We ran r²SCAN on L12 Rh$_3$V and found that its volume is 13.4 A^3/atom. As measured, it has a volume of 13.55 Å³/atom (diffraction).

When MnIn31O32 in I4mm is calculated with r²SCAN, the incompressibility is 93 GPa.